Task: estimate the SevenNet-0 (machine-learned potential) result for the (110) surface of ScRhCuAl in F-43m, No. 216 (10.9 Å thick film).
Answer: surface energy per unit area 1.2 J/m2

Q: What does DFT (r2SCAN) give for the (100) surface of ZnAlNO in Pca21, No. 29 (13.7 Å thick film)?
A: The surface energy per unit area is 1.7 J/m2.

Task: estimate the r2SCAN+rVV10 result for the (001) surface of Cr3C in Pnma, No. 62 (8.9 Å thick film).
Answer: work function φ 4.7 eV

Task: estimate the DFT (r2SCAN) result for the (100) surface of Zr2CSi in Pmn21, No. 31 (4.8 Å thick film).
Answer: average DOS within approximately ±0.2 eV of the Fermi level 0.658 states/eV per atom

Task: estimate the DFT (r2SCAN) result for CdHg3Se4 in Pmn21, No. 31.
Answer: calculated E_LUMO − E_HOMO 0.000 eV

Task: estimate the rVV10 result for a two-dimensional crystal of MgGeF4 in P1, No. 1 (number of layers: 2).
Answer: m_h* (harmonic average over directions) 2.467 m_0

Task: estimate the DFT (PBEsol) result for the Br_i[0] defect in TlCdAsBr6 in P312, No. 149 (periodic cell with 27 atoms).
Answer: largest atomic shift in the host crystal 3.144 angstrom

Q: What does rSCAN give for AsSeCl in P3m1, No. 156 (remark: doubtful: it includes the strain energy of another functional's geometry)?
A: The E_form is -0.4 eV atom⁻¹.

Task: estimate the hybrid DFT (HSE06) result for the S_i[0] defect in Li2SnS3 in C2/c, No. 15 (vs. pure elements, 24 atoms/cell) (remark: doubtful: it includes the strain energy of another functional's geometry).
Answer: E_form 1.2 eV

Task: estimate the revTPSS result for LiAlSe2 in I-42d, No. 122.
Answer: CBM effective mass 0.40 m_0

Q: What does DFT (PBEsol) give for AlNbO4 in P2, No. 3?
A: The G_Hill is 10.53 GPa, the E_VRH is 19.62 GPa and the Poisson's ratio (Voigt–Reuss–Hill average) is -0.068.

Q: What does N12 give for the Cd_Zn defect (site 1 of 3) in SrZn11 in I41/amd, No. 141 (substituted fraction x = 1/22)?
A: The average DOS within approximately ±0.4 eV of the Fermi level is 0.203 states/eV per atom.

Q: What does DFT (r2SCAN) give for Cs2Te3 in Immm?
A: The calculated smallest direct gap is 0.884 eV.

Task: estimate the hybrid DFT (HSE06) result for a (11-20) film of CaNbB4 (about 8 Å thick, with Mg for the outermost Ca).
Answer: calculated energy band gap 0.0 eV

Task: estimate the r2SCAN+D3(BJ)-ATM result for the Bi_Si defect in orthorhombic BeSiN2 (substituted fraction x = 1/16) (remark: doubtful: the cell isn't fully relaxed).
Answer: cell spin magnetic moment 1 μ_B and largest local spin magnetic moment μ_spin 0.193 μ_B

Q: What does r2SCAN+SOC give for La2Sb in P4/nmm, No. 129 (remark: doubtful: it includes the strain energy of another functional's geometry)?
A: The E_form is -1.0 eV atom⁻¹.
When La2Sb (I4/mmm) is measured, the formation enthalpy is -293.8 kJ/mol (300 K, direct-reaction isoperibol calorimetry).

Task: estimate the DFT-LDA result for a two-dimensional crystal of BiAsSe3 in R3m, No. 160 (number of layers: 2).
Answer: calculated smallest direct gap 0.525 eV

Q: What does DFT (PBEsol) give for Ba3Hg2P4 in C2/m, No. 12?
A: The V/N is 27 Å³ per atom.

Q: What does hybrid DFT (HSE06) give for the Vac_Pb[0] defect (site 1 of 3) in MgPb3S3Se in P1, No. 1 (vs. pure elements, 32 atoms/cell) (remark: doubtful: it includes the strain energy of another functional's geometry)?
A: The E_form is 2.6 eV.

Task: estimate the BEEF-vdW result for the (11-20) surface of CoNi2Cu in R-3m, No. 166 (6.2 Å thick film) (remark: doubtful: it includes the strain energy of another functional's geometry).
Answer: surface energy per unit area 2.1 J/m2

Q: What does rev-vdW-DF2 give for the (100) surface of CrRu2 in Pnma (7.7 Å film)?
A: The average DOS within approximately ±0.2 eV of the Fermi level is 1.211 states/eV per atom.

Q: What does WC give for NiTi in P31m, No. 157 (remark: doubtful: it includes the strain energy of another functional's geometry)?
A: The E_form is -0.4 eV atom⁻¹.
In the lab, NiTi (phase not stated) shows a formation enthalpy of -66.53 kJ/mol (298 K).

Task: estimate the TASK result for the S_Se defect (4-fold site) in BaSe3 in Cmcm, No. 63 (8.33% S substitution).
Answer: calculated max. energy gap near E_F 1.388 eV and calculated E_LUMO − E_HOMO 1.388 eV
Experimentally, undoped BaSe3 (P-421m) has a band gap of 1.6 eV (powder, optical absorption edge).

Task: estimate the hybrid DFT (HSE06) result for In2Al3PAs4 in P1, No. 1.
Answer: calculated max. energy gap near E_F 1.898 eV and calculated E_LUMO − E_HOMO 1.898 eV